crystal  space group  case  theory  result  experimental value
PdCrO2  C2/m  uniaxial strain ε = -3% along [010]  HSE03  highest spin magnetic moment among all atomic sites 2.321 μB  PdCrO2 (R-3m): ordered moment 2.2 μB (for Cr, at 2 K, by neutron diffraction, on a single crystal)
YGaAl2N4  C2/m  uniaxial strain ∥ [100]: +1%, transverse dimensions constant  r2SCAN  electron effective mass 0.48 mₑ  -
GeSi2O6  C2  applied [010]–[100] shear of +4.5%  HSE06@PBE  calculated minimum direct band gap 6.787 eV  -
sodium hydroxide  R3m  applied [0001]–[11-20] shear of +0.75%  mBJ  calculated minimum direct band gap 6.948 eV  -